In experiments on FeB (Pnma), the ordered moment is 1.1 μB (for Fe, 4 K, magnetisation).
Task: estimate the v2-sregTM result for iron monoboride (Cmcm, orthorhombic).
Answer: D(E) averaged from about 0.4 eV below to about 0.4 eV above EF 0.681 states/eV per atom, degree of spin polarisation around EF -44.23 % and largest local spin magnetic moment μ_spin 1.386 Bohr magnetons

Task: estimate the HSE06 result for the (100) surface of CoCu3Al5 (I-4m2) (6.0 Å film).
Answer: D(E) averaged from about 0.2 eV below to about 0.2 eV above EF 0.241 states/eV per atom, degree of spin polarisation around EF 7.10 % and largest local spin magnetic moment μ_spin 1.492 Bohr magnetons

Q: What does r2SCAN give for Ir7Co4Fe (P2/m, monoclinic)?
A: The D(E) averaged from about 0.4 eV below to about 0.4 eV above EF is 1.073 states/eV per atom, the degree of spin polarisation around EF is -13.90 %, the arithmetic mean of the Voigt and Reuss shear moduli is 132.5 GPa, the E_VRH is 342.9 GPa, the largest local spin magnetic moment μ_spin is 3.090 Bohr magnetons and the mixing enthalpy with respect to Cmmm Fe5Ir7 and Cmmm Co5Ir7 is -5.390 meV/atom.

Task: estimate the PBEsol result for CsK3Ac4Cl16 (R-3m).
Answer: E_form -2.33 eV per atom

Q: What does mBEEF give for the (11-20) face of Mg2SrP2 (P-3m1, trigonal) (10.7 Å film) (remark: doubtful: it includes the strain energy of another functional's geometry)?
A: The E_surf is 0.93 J m-2.

Q: What does LDA give for neutral Al on the Ag site (site 3 of 4) in Al7Ag4 (P1, triclinic) (33-atom cell)?
A: The D(E) averaged from about 0.4 eV below to about 0.4 eV above EF is 0.312 states/eV per atom.

Q: What does r²SCAN+D3(BJ) give for trigonal potassium fluorogermanate?
A: The arithmetic mean of the Voigt and Reuss shear moduli is 20.22 GPa, the E_VRH is 51.77 GPa, the elastic constant C11 is 76.92 GPa, the elastic constant C12 is 27.68 GPa, the elastic constant C13 is 21.10 GPa and the elastic constant C33 is 62.82 GPa.

Q: What does r2SCAN give for VFe2Pd4Pt2 (C2/m) (remark: doubtful)?
A: The density is 12.62 g/cm3, the average nearest-neighbor distance is 2.622 angstrom, the lattice parameter a is 11.26 angstrom, the unit cell dimension b is 3.900 angstrom, the c lattice constant is 8.106 angstrom and the conventional-cell β is 133.7 degrees.

Q: What does PBEsol+DMFT give for the neutral Y vacancy in CoYSb2 (P4/nmm, tetragonal) (32-atom cell)?
A: The maximum dynamically screened moment of a d shell in the paramagnetic state is 0.539 Bohr magnetons and the largest instantaneous d-shell magnetic moment is 1.448 Bohr magnetons.

Q: What does LDA give for NaSr3Sb2H (Immm) (remark: doubtful: it includes the strain energy of another functional's geometry)?
A: The E_form is -1.02 eV per atom.

Q: What does r2SCAN give for the (010) surface of Ca2FeMoO6 (P21/c) (11.0 Å film)?
A: The D(E) averaged from about 0.2 eV below to about 0.2 eV above EF is 0.207 states/eV per atom, the degree of spin polarisation around EF is -100 % and the largest local spin magnetic moment μ_spin is 3.685 Bohr magnetons.

Task: estimate the HSE06 result for the (100) face of Mo3WC4 (Pmn21, orthorhombic) (7.2 Å film).
Answer: work function φ 4.30 eV

Q: What does r2SCAN give for the (111) face of In2Y6N (Fm-3m, cubic) (5.5 Å film)?
A: The work function φ is 3.72 eV.

Task: estimate the r²SCAN+D3(BJ) result for Bi6Te3S5 (Cm).
Answer: D(E) averaged from about 0.4 eV below to about 0.4 eV above EF 0.241 states/eV per atom

Q: What does r2SCAN give for a neutral Se vacancy (site 1 of 3) in a sheet of WMoSSe3 (36-atom cell) (remark: doubtful)?
A: The electron affinity (EA) is 4.63 eV.

Task: estimate the r2SCAN result for As substituting for Te (site 3 of 3) in Mg4Zn4S5Te3 (P3m1) (1 in 9).
Answer: energy of substitution 1.15 eV